Computed values

Task: estimate the PET-OMAD-S (machine-learned potential) result for GaAlP2 (R3m) (+0.75% biaxial strain in the (0001) plane).
Answer: atomic volume 21 Å³ per atom

Task: estimate the MACE-MPA-0 (machine-learned potential) result for BaSiP2O8 (C2/m).
Answer: atomic volume 13 Å³ per atom

Q: What does r2SCAN+D3(BJ) give for HfTiSe4 (P2/m) (at p = 2 GPa)?
A: The atomic volume is 22 Å³ per atom.

Q: What does r2SCAN+rVV10 give for Y2Ag2Ga (Cmmm)?
A: The atomic volume is 22 Å³ per atom.

Q: What does SevenNet-l3i5 (machine-learned potential) give for MgAg2SnS4 (I-42m)?
A: The atomic volume is 25 Å³ per atom.

Q: What does HSEsol+SOC give for In5Al3As8 (R3m)?
A: The atomic volume is 26 Å³ per atom.

Q: What does HSE06+D3(BJ) give for SrBi2O4 (C2/m) (-1.5% biaxial strain in the (100) plane)?
A: The atomic volume is 17 Å³ per atom.

Task: estimate the HISS+SOC result for rock salt SnTe.
Answer: atomic volume 32 Å³ per atom
In the lab, it shows a volume of 31.45 Å³/atom (diffraction).

Task: estimate the hybrid DFT (HSE06) result for CuHg2InTeS3 (P1).
Answer: atomic volume 26 Å³ per atom

Task: estimate the DFT (r2SCAN) result for chalcopyrite CuBSe2 (-3% isotropic strain within the (100) plane).
Answer: atomic volume 16 Å³ per atom

Task: estimate the vdW-DF-cx result for RbAlSiO4 (I-4).
Answer: atomic volume 16 Å³ per atom

Q: What does hybrid DFT (HSE06) give for Ca2LaTaO6 (R-3) (at p = 10 GPa)?
A: The atomic volume is 14 Å³ per atom.

Task: estimate the GAM result for La3Tl3S3TeSe2 (Cm).
Answer: atomic volume 34 Å³ per atom

Q: What does hybrid DFT (HSE06) give for ScPtAg2 (P4/mmm) (at p = 10 GPa)?
A: The atomic volume is 16 Å³ per atom.

Q: What does PET-OMat-S (machine-learned potential) give for Cd6ZnTe7 (R3m)?
A: The atomic volume is 35 Å³ per atom.

Q: What does PET-MAD-S 1.6 (machine-learned potential) give for Zn5S2Se3 (Imm2)?
A: The atomic volume is 21 Å³ per atom.

Task: estimate the DFT (PBEsol) result for BaSrCa2O2Se2 (P3m1).
Answer: atomic volume 25 Å³ per atom

Q: What does MACE-MPA-0 (machine-learned potential) give for MgHg5ZnTe7 (R3m)?
A: The atomic volume is 36 Å³ per atom.

Task: estimate the hybrid DFT (HSE06) result for BaPb2SrO4 (P4/mmm).
Answer: atomic volume 18 Å³ per atom

Q: What does OFR2 give for Nb3Au (P4/mmm)?
A: The atomic volume is 17 Å³ per atom.
Experimentally, Nb3Au (Pm-3n) has a volume of 17.66 Å³/atom (diffraction).

Q: What does DFT (r2SCAN) give for RhP (P63/mmc)?
A: The atomic volume is 14 Å³ per atom.

Q: What does PET-OMat-S (machine-learned potential) give for Sc2Se3 (C2/m)?
A: The atomic volume is 24 Å³ per atom.

Task: estimate the GAM result for HfZr5Ga3N3 (Cm).
Answer: atomic volume 16 Å³ per atom

Q: What does rigid-ion Morse (force field) give for SrZnO2 (Pnma)?
A: The atomic volume is 14 Å³ per atom.
In experiments on SrZnO2 (Pnma), the volume is 13.90 Å³/atom (diffraction).